DFT results

| crystal | system | functional | volume [Å³/atom] | experiment |
|---|---|---|---|---|
| 3R-LaCuO2 | -0.8% (10-10) biaxial strain | PBEsol+D3(BJ)-ATM | 17.2 | unstrained LaCuO2 (R-3m): volume = 18.10 Å³/atom (diffraction) |